Computed values

Calculations on ZrAlSb2 (space group Amm2) with DFT (LDA) yield a V/N of 21.9 Å³/atom. Calculations on NaAlSbH (space group R3m) with DFT-PBEsol (remark: doubtful; without LO-TO splitting) yield a highest Γ-point phonon frequency of 1577 cm^-1. Calculations on ordered Al0.5In0.5GaS2Se (space group P1) (uniaxial strain ε = +1.6% along [010]) with hybrid DFT (HSE06) yield a wavenumber of the lowest-lying optical phonon at the Brillouin zone centre (negative if imaginary) of 45.91 cm^-1. With DFT (r2SCAN), we obtain for ordered Sr0.5Ca0.5AgAuSi2 (space group C222) (keeping the SrCaAg2Cu2Si4 lattice) (remark: without LO-TO splitting) a highest Γ-point phonon frequency of 479 cm^-1. With DFT (r2SCAN), we obtain for A15 Ta3Au (space group Pm-3n) (+0.5% biaxial strain in the (001) plane) a V/N of 17.8 Å³/atom. Measurements on unstrained Ta3Au (Pm-3n) find a volume of 17.78 Å³/atom (diffraction). With DFT-PBEsol, we obtain for TeO2 (space group C2) (at 6 GPa) a computed VBM–CBM gap of 2.53 eV. As measured, TeO2 (P43212) at ambient pressure has a band gap of 3.69 eV (powder, 295 K, diffuse reflectance). With DFT (r2SCAN), we obtain for RuAl2 (space group I4/mmm) a C44 of 183.8 GPa, a νH of 0.202, a longitudinal acoustic velocity (polycrystalline average) of 7.668 km s⁻¹, a S-wave velocity of the polycrystalline material of 4.685 km s⁻¹ and a Debye characteristic temperature from elastic data of 643.6 K. In experiments on RuAl2 (orthorhombic TiSi2 type, Fddd), the Debye temperature is 520 K (ceramic, from elastic constants, ultrasonic pulse echo). Calculations on Rb2SeCl4IBr (space group I4mm) with PET-OMat-S+D3(BJ) (machine-learned potential) (remark: doubtful: the cell and its end members may not have kept one structure) yield a ΔE_mix vs. I4/mmm Rb2SeCl4Br2 and I4/mmm Rb2SeCl4I2 of 3.291 meV atom⁻¹.